{"compound": "Al2WO6", "space_group": "P6/mcc, #192", "method": "r²SCAN0", "computed least direct gap [eV]": 6.72, "density [g/cm³]": 4.39, "energy above competing phases [meV/atom]": 205}
{"compound": "BiSnSiPS6", "space_group": "R3, #146", "method": "r2SCAN", "computed least direct gap [eV]": 1.78}
{"compound": "BST 50/50", "space_group": "R3m, #160", "method": "HSE06", "computed least direct gap [eV]": 3.60, "computed band gap with spin-orbit coupling [eV]": 3.59, "experiment": "BaSrTi2O6 (alloy, Pm-3m): smallest direct gap 3.96 eV (film, optical transmittance), band gap 3.46 eV (film, optical absorption edge)"}
{"compound": "BaCaSi", "space_group": "Pnma, #62", "method": "HSE06", "computed least direct gap [eV]": 0.66}
{"compound": "HgBe4TeSe3", "space_group": "Cm, #8", "method": "r2SCAN", "computed least direct gap [eV]": 1.77}
{"compound": "ZnHf2Zr3Ta2O16", "space_group": "P1", "method": "HSE06", "computed least direct gap [eV]": 4.82}
{"compound": "MoOS", "space_group": "R3m, #160", "method": "HSE06", "computed least direct gap [eV]": 2.47}
{"compound": "monoclinic nickel diphosphide", "method": "HSE06", "computed least direct gap [eV]": 1.50, "experiment": "optical gap 0.73 eV (298 K)"}
{"compound": "tetragonal perovskite TiSnO3", "method": "HSE06", "computed least direct gap [eV]": 3.32, "computed band gap with spin-orbit coupling [eV]": 2.13, "experiment": "TiSnO3 (R-3): band gap 1.82 eV (powder, diffuse reflectance)"}
{"compound": "ScNiAs", "space_group": "F-43m, #216", "method": "HSE06", "computed least direct gap [eV]": 1.63, "density [g/cm³]": 6.12, "energy above competing phases [meV/atom]": 12}
{"compound": "Cu2InAlSe3S", "space_group": "P1, #1", "method": "HSE06", "computed least direct gap [eV]": 1.60}
{"compound": "SiTe2", "space_group": "Pna21", "method": "HSE06", "computed least direct gap [eV]": 1.95}